| formula | space group | case | experiment | functional | remark | net magnetization [μB per atom] |
|---|---|---|---|---|---|---|
| Pd₃Co₅ (112̄0) | R3m | 5.2 Å film | - | PBEsol | - | 1.26 |
| Zn₆NbTi₅ (001) | Immm | 5.9 Å film | - | PBEsol | doubtful | 0.14 |
| full-Heusler Ru₂MnSb | - | - | - | LDA | - | 1.00 |
| Ni₇Fe₃ | C2/m | - | Fe0.3Ni0.7 (alloy, Fm-3m): saturation moment per atom = 1.26 μB (magnetisation) | LDA | - | 1.26 |
| Fe₂Ge (001) | I4/mmm | 11.6 Å film | - | r2SCAN | - | 1.76 |
| MnBaN₃ (100) | Cmcm | 6.2 Å film | - | PBEsol | doubtful: the cells may differ in a second way, such as a distortion that only some of them made, so their differences needn't come from the stated change | 0.13 |
| Rh₄FeSi₂ (0001) | R3̄m | 6.6 Å film | - | PBEsol | - | 0.61 |
| cerous bromide (101̄0) | P6₃/m | 13.8 Å film | - | HSE06 | - | 0.25 |
| PbFCl-type NdSF | - | - | - | PBEsol | - | 1.00 |
| ZrScCo4Al2 | P4/mmm | - | - | PBEsol | - | 0.13 |
| CuNi₂Co₂ (101̄0) | P3̄m1 | 4.3 Å film | - | PBEsol+SOC | - | 0.96 |
| Nb₂FeS₆ | C2/m | ultrathin sheet, 2 layers | - | r2SCAN | - | 0.28 |
| Ru4FeIr4 | I4/mmm | (100) surface, 8.0 Å film | - | HSE06 | - | 0.59 |
| Co₃Cr | Pm3̄m | - | - | PBEsol | - | 0.05 |
| PtCo2CuAl4 | I4/mmm | - | - | PBEsol | - | 0.15 |
| SrFeO6I | P312 | (11-20) surface, 10.4 Å film | - | r2SCAN+rVV10 | not the ground state | 0.44 |